First-principles data

Crystal & Symmetry & Case & Method & V/N [Å³ per atom] & experiment \\
\hline
Sc$_3$In$_2$Ga$_2$N$_7$ (scandium indium gallium nitride) & #160 & - & r²SCAN & 11.2 & - \\
MgGa$_2$GeN$_4$ & #38 & - & r²SCAN & 11.7 & - \\
intermetallic Pt$_2$CuAl$_4$ & #166 & - & r²SCAN & 15.1 & - \\
Ca2Ir4ZnGe3 & P-4m2 & - & TM & 17.6 & - \\
YScTl$_2$S$_4$ (yttrium scandium thallium sulfide) & #10 & - & GGA-PBEsol & 23.7 & - \\
Sr2VInAl2S8 & P-42m & - & r²SCAN+rVV10 & 24.4 & - \\
Sn$_3$Se$_4$ (tin selenide) & #14 & - & r²SCAN+rVV10 & 26.6 & - \\
Zn5S3Se2 & R3m & -0.75% uniaxial strain along [0001] & MACE-MPA-0+D3(BJ) (machine-learned potential) & 20.7 & - \\
Zr2Nb2B3 & C2/m & - & GGA-PBEsol & 14.7 & - \\
ZrHfSe$_2$Te$_2$ & #10 & uniaxial strain ε = +1.5% along [100] & r²SCAN+rVV10+SOC & 28.7 & - \\
SrSbVO$_5$ & #2 & - & r²SCAN & 15.7 & - \\
AgVO$_3$ (silver vanadium oxide) & #148 & - & LDA+U & 11.2 & AgVO3 (C2/c): volume 14.08 Å³/atom (diffraction) \\
Y$_5$Sc$_3$Sb$_8$ (yttrium scandium antimonide) & #166 & - & r²SCAN & 28.3 & - \\
InAl$_3$As$_3$Bi & #38 & - & GGA-PBEsol & 26.3 & - \\
CuSn2Te3 & Immm & - & GGA-PBEsol & 26.5 & - \\
intermetallic MnFe$_4$Pd$_2$Ni & #123 & - & r²SCAN & 13.0 & - \\